DFT results

Calculations on Zr4CP4 (space group I4/mmm) (+0.75% biaxial strain in the (001) plane) with DFT-PBEsol (remark: without LO-TO splitting) yield a highest Γ-point phonon frequency of 405 cm⁻¹. When Sn (Fd-3m) is measured, the density is 5.85 g/cm³ (α (grey tin), 274 K) and a = 6.489 Å (diamond structure). Calculations on alpha-elemental tin with DFT-PBEsol yield a density ρ of 5.646 g/cm^3, an average nearest-neighbor distance of 2.831 angstrom, a lattice parameter a of 6.537 angstrom and an average nearest-neighbor distance at the 4-coordinate Sn site of 2.831 angstrom. With DFT-PBEsol, we obtain for In₂GaAlSe₆ (space group R3, #146) (+2% uniaxial strain parallel to [0001]) (remark: doubtful) a density of states N(E) averaged over approximately E$_F$ ± 0.2 eV of 0.021 states/eV per atom. Calculations on NbWO4 (space group Cmmm) (at 4 GPa) with DFT-PBE yield a maximum first-shell bond length around tungsten of 2.042 angstrom and a volumetric change of -1.498 %. With DFT-r2SCAN, we obtain for orthorhombic B$_2$CMo$_3$ (space group No. 38) a computed E$_g$ of 0.00 eV. With DFT (LDA), we obtain for hexagonal MoS$_2$Se$_2$V (space group No. 187) ((0001) plane strained biaxially by +1.5%, remaining dimensions unchanged) a density of states N(E) averaged over approximately E$_F$ ± 0.2 eV of 0.448 states/eV per atom, a spin polarisation in the vicinity of the Fermi level of -41.77 % and a maximum site-projected spin moment of 0.606 μ_B. With PET-OMAD-S (machine-learned potential), we obtain for monoclinic AlInN$_6$Sc$_4$ (space group No. 8) an average volume per atom of 10.9 Å3/atom. Calculations on orthorhombic Mo$_3$Se$_8$Ti (space group No. 44) with DFT-HSE06 yield a computed E$_g$ of 0.00 eV.